First-principles data

| Crystal | Symmetry | Case | Functional | Remark | Result | measured |
|---|---|---|---|---|---|---|
| L10 PdZn | P4/mmm | - | PW91 | - | lowest ω_opt(Γ) (< 0 if imaginary) 148.8 cm-1 | - |
| TiNbVN3 | C2, no. 5 | - | revTPSS | - | magnetization M 0.15 μB/atom | - |
| PbSe | - | atomically thin sheet, -2% biaxial strain in its plane | LDA | - | average electron effective mass 0.09 m_0 | - |
| β-PtO2 | Pnnm | - | r²SCAN | without LO-TO splitting | maximum zone-center phonon frequency (no LO-TO splitting) 709 cm-1 | PtO2 (α, P-3m1): highest zone-centre phonon 560 cm⁻¹ (Eg, highest of Raman-active modes only, Raman scattering) |
| scheelite-type SrMoO4 | - | +4.5% shear strain between [001] and [110] | optB86b-vdW | - | calculated lowest direct band-gap energy E_dir 3.688 eV | - |
| Sr5Mn2BiO10 | I4/mmm, no. 139 | - | r²SCAN | - | magnetization M 0.39 μB/atom | - |
| B2 RuAl | Pm-3m | - | optB88-vdW | - | atomic volume 13.6 Å³/atom | volume 13.39 Å³/atom (diffraction) |
| GeSn3O8 | C2/m | - | PBE | - | calculated lowest direct band-gap energy E_dir 0.216 eV | - |
| ordered Hf0.75Ti0.25O2 | I-42m, no. 121 | +2.4% uniaxial strain along [110] | r²SCAN | - | atomic volume 10.8 Å³/atom | - |
| WTaSeTe3 | P3m1, no. 156 | - | rev-vdW-DF2 | - | heat of formation -0.30 eV/atom | - |
| SrYCoO4 | I4mm, no. 107 | - | PBEsol | - | mean density of states in a window of roughly ±0.4 eV centred on EF 0.270 states/eV per atom | - |
| SrCaHf2O6 | P4/mmm, no. 123 | - | PBE | doubtful: it includes the strain energy of another functional's geometry | heat of formation -3.24 eV/atom | - |
| As3Sb | Pm | +0.8% uniaxial strain along [001] | PBEsol | - | energy difference ΔE with respect to the unstrained lattice 0.494 meV atom⁻¹; uniaxial stress (tension positive) 0.909 GPa | - |
| trigonal Se | P3221, no. 154 | -1.5% uniaxial strain along [11-20] | PBE+D3(BJ) | - | a 4.059 Å; length of lattice vector c 5.149 Å; mass per unit volume 5.409 g/cm³; mean nearest-neighbor separation 2.446 Å; min. Se–1NN distance 2.444 Å; maximum distance from Se to its first-shell neighbors 2.449 Å | unstrained Se (gray (hexagonal), P3121): a = 4.36, c = 4.95 Å; unstrained Se (metallic, P3121): density 4.79 g/cm³ (298 K) |
| Ta2Nb3MoC6 | P3m1 | - | PET-OMat-S (machine-learned potential) | - | lowest ω_opt(Γ) (< 0 if imaginary) 60.10 cm-1 | - |
| Hf3Ta3C4Ge2 | P3m1, no. 156 | - | PET-OMat-S (machine-learned potential) | doubtful: it includes the strain energy of another functional's geometry | heat of formation -0.05 eV/atom | - |